Computed values

According to MACE-MPA-0 (machine-learned potential), TiGaB (P-6m2) has an elastic constant C44 of 129.6 GPa, a Poisson's ratio (Hill average) of 0.207, a longitudinal speed of sound in a polycrystal of 7.176 km/s, a transverse speed of sound in a polycrystal of 4.364 km/s and an elastic Debye temperature of 622.0 K.

At the PBEsol level, BaCaN4 (C2, #5) (-1% (001) biaxial strain) shows a volume of 14.9 Å³/atom.

At the LAK level, Ti4PAsBiSb (P2/m) (+3% biaxial strain in the (001) plane) shows a density of states within about 0.2 eV of the Fermi level of 0.605 states/eV per atom.

At the mBEEF level, Mo2GaC (P-6m2) shows a volume of 12.8 Å³/atom.

According to LDA, BeC4Mg (Cmmm, #65) has a volume of 10.7 Å³/atom.

At the r2SCAN level, WRuCoPd (Pmmm) shows a net moment of 0.33 μB/atom.

According to PBEsol, HgW8 (I4/mmm, #139) has a volume of 16.1 Å³/atom.

At the HSE06 level, BGaNP (P3m1, #156) shows a volume of 12.0 Å³/atom.

At the PET-OMat-S (machine-learned potential) level, Ag3Ca6CuMg2 (I4mm, #107) shows a transverse speed of sound in a polycrystal of 1.978 km/s and an elastic Debye temperature of 219.1 K.

At the PBEsol level, Y2Ag2SeS3 (Cm) shows a mean electronic relative permittivity of 7.615 and a long-wavelength refractive index (mean over directions) of 2.760.

According to r²SCAN+D3(BJ), ZrTiTe4 (C2/m) (at 2 GPa) has a density of states within about 0.2 eV of the Fermi level of 0.326 states/eV per atom.

At the PET-OMAD-S+D3(BJ) (machine-learned potential) level, PbSi7C8 (P-4m2) shows an elastic constant C44 of 204.2 GPa, a Poisson's ratio (Hill average) of 0.192, a longitudinal speed of sound in a polycrystal of 9.299 km/s, a transverse speed of sound in a polycrystal of 5.743 km/s and an elastic Debye temperature of 849.4 K.

At the HSE06 level, BaK2O7Ta2 (I4/mmm, #139) (P = 16 GPa) shows a volume of 13.2 Å³/atom.

According to evGW0@r²SCAN, AgI4LiNa2 (I-42m, #121) has a calculated band gap of 5.39 eV.

At the TASK level, BiGaO3 (Pcca) (-2.4% uniaxial strain along [001]) shows a calculated smallest direct gap of 3.477 eV.

At the BEEF-vdW level, CaP2Ru2 (I4/mmm, #139) shows a lowest optical phonon at the zone centre (negative if imaginary) of 152.2 cm⁻¹.

At the PBEsol level, BeCdHgS3 (Imm2, #44) (remark: doubtful) shows a mean electronic relative permittivity of 7.287 and a long-wavelength refractive index (mean over directions) of 2.699.

According to MEAM (force field), CaF2-type Al2Pt (+2.4% strain along [111], no Poisson relaxation) (remark: without LO-TO splitting) has a top optical phonon of 383 cm-1.

At the rSCAN level, Hf3InZn2 (P4/mmm, #123) (+1% strain along [001], no Poisson relaxation) shows a density of states within about 0.2 eV of the Fermi level of 0.724 states/eV per atom.

At the PBEsol level, Ba2Cd3O6Zn (C2, #5) (remark: doubtful) shows a hole mass (harmonic mean over directions) of 0.975 m_e.

According to PET-OMAD-S+D3(BJ) (machine-learned potential), In5P4Sb (Cm, #8) (+2% [100] uniaxial strain) (remark: without LO-TO splitting) has a top optical phonon of 331 cm-1.

According to r2SCAN, Ga3AlSb4 (Pmm2) has a density of 5.177 g/cm³, a mean distance to the nearest neighbour of 2.657 Å, a lattice constant a of 4.347 Å, a lattice constant b of 8.699 Å, a lattice constant c of 6.134 Å and a mean distance from the Sb site to its 4 nearest neighbours of 2.661 Å.

At the r2SCAN level, GaIn4P2Sb3 (R3m, #160) shows a density of 5.287 g/cm³, a mean distance to the nearest neighbour of 2.639 Å, a lattice constant a of 4.391 Å, a lattice constant c of 53.97 Å and a mean distance from the P site to its 4 nearest neighbours of 2.624 Å.

At the r2SCAN level, fluorite-type F2Sr (CaF2-type starting structure) shows a volume of 16.2 Å³/atom. Measurements on it find a volume of 15.54 Å³/atom (diffraction).

At the LDA level, GeO8Si2Sn (P2/m, #10) (remark: doubtful: it includes the strain energy of another functional's geometry) shows an energy of formation of -2.44 eV/atom.

According to HISS, ZrTiMoN3 (P312) has a density of states within about 0.4 eV of the Fermi level of 0.268 states/eV per atom.

According to PBEsol, MoNbNi (Ima2, #46) has a volume of 14.5 Å³/atom.

According to HLE17, MgPbSe2 (P-3m1, #164) has a hole mass (harmonic mean over directions) of 0.370 m_e.

According to PBEsol, GeNiPd (P4/nmm, #129) (+1% strain along [001], no Poisson relaxation) has a phonon-limited resistivity at 300 K of 12.5 μΩ cm.

According to r2SCAN, Br4PdRb2 (I4/mmm, #139) has a static permittivity of 4.8.

According to PBEsol, LiNaRb2Te2 (P-4m2, #115) has a lowest optical phonon at the zone centre (negative if imaginary) of 49.95 cm⁻¹, a mean electronic relative permittivity of 4.433, a mean lattice thermal conductivity at 300 K of 0.981 W/(m K), a lattice thermal conductivity across the c axis at 300 K of 1.080 W/(m K), a lattice thermal conductivity along the c axis at 300 K of 0.781 W/(m K) and a mean lattice thermal conductivity at 300 K with a single isotope of each element of 0.988 W/(m K).

According to evGW@r²SCAN, GaAl5P6 (P-4m2) (at 2 GPa) has a calculated smallest direct gap of 2.466 eV.